{"compound": "(11-20) In2PAs surface", "space_group": "R3m", "system": "4.2 Å thick film", "method": "PBEsol+D3", "CBM depth below vacuum [eV]": 3.5}
{"compound": "GeTe", "space_group": "Ibam", "system": "sheet, 2 layers", "method": "DFT-LDA", "CBM depth below vacuum [eV]": 4.9, "expt.": "GeTe (R3m): electron affinity = 4.2 eV (2e+20 carriers per cm³, from Al-Al2O3-GeTe junction, tunnelling)"}
{"compound": "(110) tetragonal germanium dioxide surface", "system": "6.3 Å thick film", "method": "HSE06@PBE", "CBM depth below vacuum [eV]": 5.9}
{"compound": "(110) zincblende cadmium sulfide surface", "system": "10.4 Å thick film", "method": "DFT (PBE)", "CBM depth below vacuum [eV]": 4.4, "expt.": "CdS (P63mc): electron affinity = 4.5 eV"}
{"compound": "InGaSe2", "system": "point defect Zn_{In} in a sheet, on 1 of 8 sublattice sites", "method": "r2SCAN meta-GGA", "remark": "doubtful", "CBM depth below vacuum [eV]": 5.3}
{"compound": "(11-20) MgZnO2 surface", "space_group": "R3m", "system": "9.8 Å thick film", "method": "DFT-LDA", "CBM depth below vacuum [eV]": 4.1}
{"compound": "SnGeSb4Te8", "system": "sheet", "method": "DFT-LDA", "remark": "doubtful", "CBM depth below vacuum [eV]": 4.5}
{"compound": "(11-20) SnCdSeTe surface", "space_group": "R3m", "system": "8.7 Å thick film", "method": "DFT (PBE)", "CBM depth below vacuum [eV]": 4.0}
{"compound": "Ti4N4Cl3Br", "space_group": "Fmm2", "system": "sheet, 1 layer", "method": "vdW-DF2", "remark": "doubtful", "CBM depth below vacuum [eV]": 6.1}
{"compound": "HfZrO4 (HZO)", "space_group": "P21/m", "system": "(010)-oriented surface, 7.1 Å thick film", "method": "DFT (PBEsol)", "CBM depth below vacuum [eV]": 2.3}
{"compound": "(11-20) TiSiC2 surface", "space_group": "P3m1", "system": "9.7 Å thick film", "method": "PW91", "CBM depth below vacuum [eV]": 3.3}
{"compound": "Pb5Se4Te", "space_group": "C2/m", "system": "(100) surface, 6.3 Å film", "method": "HSE06@PBE", "CBM depth below vacuum [eV]": 3.9}
{"compound": "(010) Al3NPAs surface", "space_group": "Imm2", "system": "7.4 Å thick film", "method": "DFT (PBEsol)", "CBM depth below vacuum [eV]": 4.1}
{"compound": "(100) t-hafnium oxide surface", "system": "3.5 Å thick film", "method": "r2SCAN meta-GGA", "CBM depth below vacuum [eV]": 2.0, "expt.": "HfO2 (phase not stated): electron affinity = 2.7 eV"}
{"compound": "GeS", "system": "neutral S-on-Ge antisite in a sheet, 32-atom cell", "method": "DFT (PBE)", "remark": "doubtful", "CBM depth below vacuum [eV]": 3.5}
{"compound": "SnS (tin monosulfide)", "space_group": "Pnma", "system": "(010)-oriented surface, 10.0 Å thick film", "method": "MS2", "CBM depth below vacuum [eV]": 4.2, "expt.": "SnS (Pnma): electron affinity = 3.65 eV (single crystal, 300 K, XPS and IPES)"}
{"compound": "(010) Ga2GeSiO7 surface", "space_group": "Cm", "system": "4.1 Å thick film", "method": "HSE06@PBE", "CBM depth below vacuum [eV]": 4.2}
{"compound": "LuF3", "space_group": "P-3m1", "system": "(10-10) surface, 6.7 Å film", "method": "DFT (PBEsol)", "CBM depth below vacuum [eV]": 2.1}
{"compound": "CsCNS", "space_group": "Pnma", "system": "(100) surface, 12.3 Å film", "method": "DFT-LDA", "CBM depth below vacuum [eV]": 1.6}
{"compound": "GaTe", "space_group": "R3m", "system": "sheet, 4 layers", "method": "r²SCAN+D3(BJ)", "remark": "doubtful", "CBM depth below vacuum [eV]": 4.2}
{"compound": "ilmenite-type MgGeO3", "space_group": "R-3", "system": "(11-20) surface, 9.8 Å film", "method": "DFT (PBE)", "CBM depth below vacuum [eV]": 4.1}
{"compound": "(100) Cd2ZnS2Se surface", "space_group": "I-4m2", "system": "8.1 Å thick film", "method": "DFT (PBEsol)", "CBM depth below vacuum [eV]": 4.2}
{"compound": "(110) ZB indium phosphide surface", "system": "12.6 Å thick film", "method": "r2SCAN meta-GGA", "CBM depth below vacuum [eV]": 4.1, "expt.": "electron affinity = 4.4 eV ((110) face, derived from the photoelectric threshold)"}
{"compound": "AlSb (aluminum antimonide)", "space_group": "F-43m", "system": "(110)-oriented surface, 17.6 Å thick film", "method": "DFT (PBE)", "CBM depth below vacuum [eV]": 4.1, "expt.": "electron affinity = 3.65 eV (single crystal, (110) face, photoelectric threshold minus gap)"}
{"compound": "(010) monoclinic lanthanum borate surface", "system": "5.1 Å thick film", "method": "DFT-LDA", "CBM depth below vacuum [eV]": 3.2}
{"compound": "Ga2SeS", "space_group": "R3m", "system": "2D form, 2L", "method": "HSE06@PBE", "remark": "doubtful", "CBM depth below vacuum [eV]": 3.4}
{"compound": "(0001) A-type lutetium oxide surface", "space_group": "P-3m1", "system": "5.8 Å thick film", "method": "PBE+D3(BJ)", "CBM depth below vacuum [eV]": 3.0, "expt.": "Lu2O3 (Ia-3): electron affinity = 2 eV"}
{"compound": "Sb2Te3 (antimony telluride)", "space_group": "R-3m", "system": "2D form, 3L", "method": "PBEsol+D3(BJ)", "CBM depth below vacuum [eV]": 4.4}
{"compound": "(11-20) ScGaAlN3 surface", "space_group": "P3m1", "system": "6.4 Å thick film", "method": "DFT (PBEsol)", "CBM depth below vacuum [eV]": 2.7}
{"compound": "Bi2OS2", "space_group": "P4/nmm", "system": "2D form, 2L", "method": "rev-vdW-DF2", "CBM depth below vacuum [eV]": 4.6}
{"compound": "ZrPtS2Se2", "space_group": "Pm", "system": "2D form, 1 ML", "method": "PBE0@PBE", "remark": "doubtful", "CBM depth below vacuum [eV]": 4.4}
{"compound": "(010) Nb2AsP surface", "space_group": "Imm2", "system": "3.4 Å thick film", "method": "rev-vdW-DF2", "CBM depth below vacuum [eV]": 5.0}